DFT results

With r²SCAN+rVV10, we obtain for monoclinic KIn3S4 (potassium indium sulfide) in Cm, no. 8 a magnetic moment of 0.00 μB/atom. Calculations on orthorhombic BaB2O4 in Pbca, no. 61 with r²SCAN yield a magnetic moment of 0.00 μB/atom. Calculations on cubic KCaAs (potassium calcium arsenide) in F-43m, no. 216 with HSE06 yield a magnetic moment of 0.00 μB/atom. Calculations on orthorhombic BeB2 (beryllium boride) in Cmcm, no. 63 with r²SCAN+rVV10 yield a computed band-gap energy of 0.00 eV. Calculations on TiSe in Pm-3m with PBE yield a magnetic moment of 0.00 μB/atom. With DD-RSH-CAM, we obtain for LiAlO2 in P41212 a computed band-gap energy of 9.14 eV. Calculations on tetragonal AgPbF6 (silver lead fluoride) in P42/m, no. 84 with HSE06 yield a computed direct gap Eg^dir of 2.14 eV. With r²SCAN, we obtain for SrAg3Al2 in P6/mmm a computed band-gap energy of 0.00 eV. With r²SCAN+rVV10, we obtain for orthorhombic Cs2CuInCl6 (cesium copper indium chloride) in Cmcm, no. 63 an E_form of -1.70 eV per atom. With r²SCAN+rVV10, we obtain for orthorhombic Cs3NiO2 (cesium nickel oxide) in Pnnm, no. 58 a V/N of 27.2 Å³ per atom. Measurements on LiF (Fm-3m) find a cohesive energy of 4.35 eV per atom (single crystal). Measurements on LiF (NaCl type, Fm-3m) find a density of 2.64 g/cm³. Calculations on wurtzite LiF in P63mc, no. 186 with r²SCAN yield a calculated density of 2.19 g/cm^3, an energy relative to the most stable decomposition products of 32 meV per atom and an atomisation energy per atom of 4.37 eV per atom. Calculations on tetragonal RbIF8 in I4mm, no. 107 with r²SCAN yield a calculated density of 3.88 g/cm^3, an energy relative to the most stable decomposition products of -55 meV per atom and an atomisation energy per atom of 2.68 eV per atom. Calculations on monoclinic Y8Ge3I8 in P2/m, no. 10 with r²SCAN+rVV10 yield a calculated density of 5.11 g/cm^3, an atomisation energy per atom of 4.44 eV per atom and a density of states at the Fermi level of 0.392 per eV per atom. Calculations on cubic Ba2TiReO6 (barium titanium rhenium oxide) in Fm-3m, no. 225 with HSE06 yield a V/N of 12.8 Å³ per atom. With PBEsol, we obtain for NaCo3O6 in Cm an E_form of -1.24 eV per atom. Experiment gives Cs2SiAs2 (Ibam) a volume of 35.06 Å³/atom (diffraction). Calculations on orthorhombic Cs2SiAs2 in Ibam, no. 72 with r²SCAN yield a V/N of 36.2 Å³ per atom. With r²SCAN, we obtain for RaAgO2 in P4/mmm a magnetic moment of 0.00 μB/atom. With r²SCAN, we obtain for EuNiAl4Si2 in P4/mmm an E_form of -0.48 eV per atom. With r²SCAN, we obtain for tetragonal intermetallic Hf5Mn6Fe4 in I41/a, no. 88 a magnetic moment of 0.78 μB/atom. Calculations on tetragonal Cs4BiSbCl12 in P4/mmm, no. 123 with r²SCAN with spin-orbit coupling yield a VB-edge spin splitting Δv from r2SCAN of 0.000 meV, a valence-band-edge Rashba constant calculated with r²SCAN of 0.00 eV Å, a r2SCAN spin splitting at the conduction band minimum of 0.000 meV, a Rashba coupling strength αR at the bottom of the conduction band in r2SCAN of 0.00 eV Å and a ΔE_valley (VBM, r2SCAN) of 0.000 meV. As measured, K2O2 (Cmce) has a formation enthalpy of -494.1 kJ/mol (298.15 K). With r²SCAN+U, we obtain for tetragonal KO (potassium oxide) in I4/mmm, no. 139 an E_form of -0.90 eV per atom. With r²SCAN, on the structure from r²SCANh, we obtain for monoclinic Ag5Cu3S4 (silver copper sulfide) in C2/m, no. 12 an electronic contribution to the dielectric constant (r2SCAN) of 8.01. Calculations on alpha-CsSb in P212121 with r²SCAN yield a magnetic moment of 0.00 μB/atom. Measurements on CuSe3Br (phase not stated) find an optical gap of 2.0 eV (single crystal, 298 K, approximate value, spectral reflectance). With HSEsol, we obtain for orthorhombic CuSe3Br in Pmna, no. 53 a computed band-gap energy of 2.00 eV.